Simulation summary

At the r2SCAN level, aluminum at the tin position in SnSi7 in P21/m, no. 11 (12.5% Al) shows an a-axis lattice constant of 6.855 angstrom, a unit cell dimension b of 3.874 angstrom, a unit-cell parameter c of 13.16 angstrom, a doped-site bond distance d_avg, averaged over the 4 nearest neighbours of 2.491 angstrom and a ΔV_atom/V_atom of -0.681 %.
According to PBEsol, SmCuO2 in R-3m has an a-axis lattice constant of 3.638 angstrom, a unit-cell parameter c of 16.81 angstrom, a ρ of 6.355 g cm⁻³, a ⟨dNN⟩ of 1.925 angstrom and a shortest interatomic distance d_min of 1.789 angstrom. Experimentally, it has a = 3.66, c = 17.08 Å (diffraction).
According to r2SCAN, Ti4Rh3 in R-3, no. 148 has an a-axis lattice constant of 11.59 angstrom and a unit-cell parameter c of 5.350 angstrom.
According to r2SCAN, Ga substituting for Si (site 2 of 2) in MoSi3C4 in Pmm2 (8.33% Ga) has an a-axis lattice constant of 3.080 angstrom, a unit cell dimension b of 6.336 angstrom, a unit-cell parameter c of 4.565 angstrom, a doped-site bond distance d_avg, averaged over the 4 nearest neighbours of 2.006 angstrom and a ΔV_atom/V_atom of 1.220 %.
At the r2SCAN level, antimony at the bismuth position (site 1 of 2) in Ca2Bi2O7 in Imma, no. 74 (1 in 8) shows an a-axis lattice constant of 7.608 angstrom, a unit cell dimension b of 10.58 angstrom, a unit-cell parameter c of 7.631 angstrom, a doped-site bond distance d_avg, averaged over the 6 nearest neighbours of 1.996 angstrom and a ΔV_atom/V_atom of -1.222 %.
At the PBEsol level, LaFeSnN in P4/nmm, no. 129 shows an a-axis lattice constant of 3.802 angstrom, a unit-cell parameter c of 9.868 angstrom, a ρ of 7.623 g cm⁻³, a ⟨dNN⟩ of 2.308 angstrom and an average bond length from Fe to its 8 closest atoms of 2.617 angstrom.
At the PBEsol level, CsRbTe3 in Cc, no. 9 shows an a-axis lattice constant of 8.389 angstrom, a unit cell dimension b of 11.78 angstrom and a unit-cell parameter c of 8.256 angstrom.
According to r2SCAN, Si substituting for In in rock-salt InAs in Fm-3m (12.5% Si) has an a-axis lattice constant of 5.635 angstrom, a doped-site bond distance d_avg, averaged over the 6 nearest neighbours of 2.639 angstrom and a ΔV_atom/V_atom of -2.667 %.
According to r2SCAN, Be substituting for Pd in TaPd in P4/nmm (1 in 16) has an a-axis lattice constant of 3.281 angstrom, a unit-cell parameter c of 6.039 angstrom, a doped-site bond distance d_avg, averaged over the 14 nearest neighbours of 2.881 angstrom and a ΔV_atom/V_atom of -0.871 %.
According to r2SCAN+D3(BJ), TaMoS4 in P-6m2, no. 187 has an a-axis lattice constant of 3.248 angstrom and a unit-cell parameter c of 12.26 angstrom.
According to PBEsol, cobalt at the nickel position (site 1 of 4) in NiFe in R3m, no. 160 (6.25% Co) has an a-axis lattice constant of 2.471 angstrom, a unit-cell parameter c of 48.90 angstrom, a doped-site bond distance d_avg, averaged over the 12 nearest neighbours of 2.479 angstrom and a ΔV_atom/V_atom of -0.288 %.
According to r2SCAN, chlorine at the nitrogen position in HfN in P63/mmc, no. 194 (1 in 16) has an a-axis lattice constant of 3.192 angstrom, a unit-cell parameter c of 10.86 angstrom, a doped-site bond distance d_avg, averaged over the 6 nearest neighbours of 2.489 angstrom and a ΔV_atom/V_atom of 3.046 %.
At the r2SCAN level, Ca2Au4InAl3 in P-4m2, no. 115 shows an a-axis lattice constant of 4.437 angstrom and a unit-cell parameter c of 10.68 angstrom.
According to HSE06, tellurium at the polonium position in Cs2PoCl2Br4 in I4/mmm, no. 139 (1 in 4) has an a-axis lattice constant of 7.889 angstrom, a unit-cell parameter c of 11.15 angstrom, a doped-site bond distance d_avg, averaged over the 6 nearest neighbours of 2.653 angstrom and a ΔV_atom/V_atom of -0.610 %.
At the r2SCAN level, CaAu4Cd2 in I4/mmm, no. 139 shows an a-axis lattice constant of 7.152 angstrom, a unit-cell parameter c of 5.557 angstrom, a ρ of 12.30 g cm⁻³, a ⟨dNN⟩ of 2.841 angstrom and a shortest interatomic distance d_min of 2.779 angstrom. When it is measured, a = 7.107, c = 5.502 Å (single crystal, single-crystal X-ray diffraction).
At the r2SCAN level, Sc4ZrN4 in I4/m, no. 87 shows an a-axis lattice constant of 7.193 angstrom, a unit-cell parameter c of 4.500 angstrom, a ρ of 4.666 g cm⁻³, a ⟨dNN⟩ of 2.167 angstrom and a shortest interatomic distance d_min of 2.157 angstrom.
At the HSE06 level, NaHgF3 in R3c shows an a-axis lattice constant of 5.861 angstrom, a unit-cell parameter c of 15.32 angstrom, a ρ of 6.135 g cm⁻³, a ⟨dNN⟩ of 2.261 angstrom and a shortest interatomic distance d_min of 2.256 angstrom.
At the r2SCAN level, Si substituting for Al (site 4 of 5) in GaAl5P5As in P3m1 (1 in 20) shows an a-axis lattice constant of 3.890 angstrom, a unit-cell parameter c of 19.01 angstrom, a doped-site bond distance d_avg, averaged over the 4 nearest neighbours of 2.312 angstrom and a ΔV_atom/V_atom of -0.624 %.
According to HSE06, BaPb4Te5 in Immm has an a-axis lattice constant of 4.674 angstrom, a unit cell dimension b of 6.631 angstrom, a unit-cell parameter c of 23.49 angstrom, a ρ of 7.318 g cm⁻³, a ⟨dNN⟩ of 3.251 angstrom and an average bond length from Te to its 6 closest atoms of 3.316 angstrom.
According to r2SCAN, Y6CuSe3S2 in C2/m has an a-axis lattice constant of 6.950 angstrom, a unit cell dimension b of 12.02 angstrom, a unit-cell parameter c of 7.011 angstrom, a ρ of 5.396 g cm⁻³, a ⟨dNN⟩ of 2.788 angstrom and a conventional unit cell angle β of 109.3 °.
At the PBEsol level, calcium at the titanium position in ramsdellite-type TiO2 (12.5% Ca) shows an a-axis lattice constant of 9.938 angstrom, a unit cell dimension b of 3.000 angstrom, a unit-cell parameter c of 4.973 angstrom, a doped-site bond distance d_avg, averaged over the 6 nearest neighbours of 2.255 angstrom and a ΔV_atom/V_atom of 9.500 %.
At the r2SCAN level, silver at the platinum position in Fe3Pt in R-3m, no. 166 (1 in 8) shows an a-axis lattice constant of 8.340 angstrom, a unit-cell parameter c of 2.610 angstrom, a doped-site bond distance d_avg, averaged over the 8 nearest neighbours of 2.587 angstrom and a ΔV_atom/V_atom of 0.259 %.
At the r2SCAN level, VFePt2 in P4/mmm (remark: doubtful) shows an a-axis lattice constant of 3.847 angstrom and a unit-cell parameter c of 3.819 angstrom.
At the r2SCAN level, MoPt6Ni5 in Cmmm shows an a-axis lattice constant of 3.822 angstrom, a unit cell dimension b of 11.46 angstrom and a unit-cell parameter c of 7.357 angstrom.